First-principles data

Crystal	Symmetry	System	Functional	Remark	Theoretical band gap [eV]	observed
AlAsSSe3	P1, No. 1	constrained to the AlPSSe3 lattice	SCAN	-	1.2	-
MgHg5Te6	P3m1, No. 156	-	HSE06	-	0.2	-
BeZnSeTe	Pmm2, No. 25	under biaxial strain of -1% in the (010) plane	GW (G0W0@HSE06)	-	2.7	-
americium disulfide	P2_1/m, No. 11	-	PBEsol	not the ground state	0.0	-
elemental bromine	I4/mmm, No. 139	-	LDA	-	0.0	-
PtIrNiSi3	Pm, No. 6	-	HISS	-	0.0	-
FeSn8	P-62m, No. 189	-	AM05	-	0.0	-
barium magnesium tetrafluoride	Cmcm, No. 63	-	HSE06	-	9.2	BaMgF4 (Cmc21): optical gap = 9.5 eV (absorption onset from transmission and excitation spectra)
lead(II) titanate	R3c, No. 161	-	HSE06	-	3.3	-
Zr3CrSe6	R-3, No. 148	-	revTPSS	-	0.0	-
rhombohedral elemental bismuth	-	+0.75% uniaxial deformation along [11-20]	HSE06	-	0.0	unstrained Bi (R-3m): smallest direct gap = 0.01 eV (semimetal, gap at L point, approximate)
ordered Cd0.4Hg0.2Zn0.4Te	R3m, No. 160	20% unlike-species pairs, R3m ordering	HSE06	-	1.1	-
LiCa2AgCl6	R3, No. 146	-	LAK	-	4.4	-
MgHg6Se5Te2	R3m, No. 160	-	SCAN+rVV10	-	0.0	-
HfPd2Al	P6_3/mmc, No. 194	-	HSE06	-	0.0	HfPd2Al (L2_1, Fm-3m): band gap = 0 eV (a metal, no gap)
CsLaSTe	R3m, No. 160	-	HSE06	-	2.3	-